DFT results

* CoNi2In3 in P-3m1: r2SCAN mean density of states in a window of roughly ±0.2 eV centred on EF 0.386 states/eV per atom, spin polarisation near the Fermi level -24.15 %, highest spin moment of any atom 1.538 μB
* Au3Cu7 in C2/m: HSE06 cell volume per atom 13.7 A^3/atom
* BaPtAl2 in Cmcm: PET-OMat-S (machine-learned potential) bulk modulus K 55 GPa
* Rb4MoS4 in P-43m, +1.2% shear deformation between [110] and [001]: r2SCAN mean distance to the closest neighbouring atom 2.783 Å, shortest Mo–X distance (X in the first shell) 2.317 Å, longest Mo bond length in the first coordination shell 2.318 Å
* Cd4GeSiO8 in P2/m, +2.4% biaxial strain in the (010) plane: PBE0-1/3 computed Eg^dir 3.528 eV
* Ca2TiO4 in I4/mmm: HSE06 cell volume per atom 12.4 A^3/atom
* Mg2ScAg in I4/mmm: r2SCAN mean density of states in a window of roughly ±0.2 eV centred on EF 0.496 states/eV per atom
* Ti2Rh in I4/mmm: r²SCAN+SOC mean density of states in a window of roughly ±0.2 eV centred on EF 0.422 states/eV per atom, average Fermi velocity 4.425 10⁵ m/s
* ordered Ir3In0.5Al0.5 in P4/mmm: r2SCAN ΔEf -0.13 eV per atom
* cubic CaSiO3 perovskite in Pm-3m, -0.75% isotropic strain within the (001) plane: rigid-ion Morse (force field) cell volume per atom 9.6 A^3/atom; vs experimental value: unstrained CaSiO3 (P-1): volume 12.18 Å³/atom (diffraction)
* BiNbO4 in C2/c: LAK (remark: doubtful: this method may have relaxed the cell to another structure than the given one) median energy of optical excitations 7.088 eV
* Ba2ZnHgO4 in P2/m: r2SCAN (remark: doubtful) reciprocal of the direction-averaged inverse hole effective mass 1.325 m₀
* Ru4IrCoSi2 in P-4m2: PBEsol+DMFT highest long-lived on-site d-electron moment in the paramagnetic (PM) phase 0.790 μB, largest instantaneous d-electron local moment 1.595 μB, quasiparticle mass enhancement 1/Z 1.610
* GaP in R-3m, +1.5% shear deformation between [11-20] and [1-100]: SevenNet-l3i5 (machine-learned potential) energy difference ΔE with respect to the unstrained lattice 0.432 meV/atom, shearing stress (τ) 0.440 GPa
* Sn3SeTe2 in I4/mmm, uniaxial strain ε = +0.5% along [001]: MS-B86bl cell volume per atom 30.6 A^3/atom
* Y2Pt3Pd3 in Pmmm: HSE06 mean density of states in a window of roughly ±0.2 eV centred on EF 0.291 states/eV per atom
* In2Si2O7 in P21/m, +1.5% uniaxial strain along [100]: HSE06 computed Eg^dir 4.335 eV
* MgYCu2 in P63/mmc: r2SCAN cell volume per atom 18.5 A^3/atom
* Ru2CuAl6 in C2/m, uniaxial strain ε = +1.2% along [100]: r2SCAN cell volume per atom 13.8 A^3/atom
* In2GaAlAs4 in P3m1: PBEsol ΔEf -0.25 eV per atom
* Sr4As2ClBr in P1: PBEsol (remark: doubtful: it relaxed to a cell whose proportions differ from the given one's by over 8%) reciprocal of the direction-averaged inverse hole effective mass 0.549 m₀, ΔE relative to the P2/m configuration -0.530 meV/atom
* CsNa2TaSe3O in Cm, external pressure of 2 GPa: LAK computed band gap Eg 3.21 eV
* N in C2/m, external pressure of 0.5 GPa: HSE06+D3 cell volume per atom 19.5 A^3/atom
* Y3P2Bi in P-3m1, external pressure of 1 GPa: SevenNet-0 (machine-learned potential) cell volume per atom 24.9 A^3/atom